DFT results

1. W$_{2}$MoSi$_{6}$(001) slab (C222), 19.8 Å film: DFT (r2SCAN) work function 4.12 eV
2. TiIrO$_{4}$(100) slab (Cmmm), 9.6 Å film: DFT (PBEsol) mean distance to the nearest neighbour 1.919 Å, distance between the film's outermost nuclei 8.779 Å, shortest distance between two atoms 1.843 Å
3. Ga3AlN4 (P3m1): DFT (PBE) lattice constant a 3.195 Å, lattice constant c 10.39 Å
4. Heusler MnNi$_{2}$Sb(110) slab, 8.4 Å film: DFT (PBEsol) net moment 1.01 μB/atom
5. RuCoNi (P3m1): DFT (PBEsol) (remark: without LO-TO splitting) top optical phonon 275 cm-1
6. ZnSnAsSb (R3m): BLYP (remark: doubtful) density of states within about 0.2 eV of the Fermi level 0.043 states/eV per atom
7. Sn$_{2}$Si$_{6}$C$_{7}$Ge (P3m1): AM05 density of states within about 0.4 eV of the Fermi level 0.111 states/eV per atom
8. Si$_{3}$Ge$_{2}$Sn (P3m1): revTPSS (remark: doubtful: the gap is so narrow that the bands may be inverted) hole mass (harmonic mean over directions) 0.137 m_e
9. MgZn$_{2}$S$_{3}$ (Cm), neutral sulfur vacancy (V$_\text{S}$) (site 1 of 6), 36-atom cell, from the pure elements: r²SCAN+D3(BJ)-ATM (remark: doubtful: it includes the strain energy of another functional's geometry) defect formation energy 4.66 eV
10. baddeleyite-type NbNO: DFT (PBEsol) theoretical band gap 1.56 eV; vs experiment: NbNO (P21/c): band gap 2.1 eV (film)
11. CaZrSi$_{2}$, (010) slab, about 8 Å thick (on the ordered crystal's own axes), with Mg for the outermost Ca: DFT (PBE) work function 4.09 eV
12. Mg3S2Se (P-3m1), As substituting for Se, 1 in 4: DFT (LDA) (remark: doubtful: the moment doesn't fit the electron count, so bands are partly filled on this k-mesh) net spin moment of the cell 0.555 μB, largest spin moment on one atom 0.156 μB
13. VWO5 (Pm): SCAN net moment 0.13 μB/atom
14. Sn$_{3}$S$_{2}$Se$_{4}$ (C2/m): PET-OMat-S+D3(BJ) (machine-learned potential) energy of formation -0.43 eV/atom
15. InAlO$_{3}$ (Cc): MACE-MPA-0 (machine-learned potential) bulk modulus 83 GPa
16. boron nitride (P$\bar{6}$m2), freestanding sheet, 1 layer: HSE06@PBE theoretical band gap 5.65 eV; vs experiment: BN (P-6m2): optical gap 5.83 eV (film, 1 layer, UV-vis absorption)
17. ScBiO3 (R3c): hybrid DFT (HSE06) theoretical widest gap near the Fermi level 4.263 eV, theoretical gap between filled and empty levels 4.263 eV
18. Ga$_{3}$PAs$_{2}$(010) slab (Imm2), 18.0 Å film: DFT (r2SCAN) ionization energy 5.28 eV
19. Ga$_{3}$AlPAs$_{3}$(010) slab (Cm), 7.9 Å film: DFT (PBEsol) surface energy 0.74 J/m2
20. Al$_{2}$InGaAs$_{2}$Sb$_{2}$ (Pmm2): PET-MAD-S 1.6 (machine-learned potential) bulk modulus 55 GPa
21. cobalt ferrite (Fd$\bar{3}$m): MACE-MPA-0 (machine-learned potential) volume 11.4 Å³/atom
22. C14 Be$_{2}$V: DFT (PBEsol) lattice constant a 4.337 Å, lattice constant c 6.989 Å, density 4.024 g/cm³, mean distance to the nearest neighbour 2.254 Å, shortest distance between two atoms 2.107 Å; vs experiment: a = 4.394, c = 7.144 Å (MgZn2 type (C14), X-ray diffraction), density 3.834 g/cm³ (X-ray density)
23. Sn$_{3}$Ge$_{5}$ (P$\bar{4}$3m): DFT (LDA) volume 25.9 Å³/atom
24. TaNbAl$_{6}$(010) slab (C2/m), 3.9 Å film: DFT (PBE) surface energy 1.99 J/m2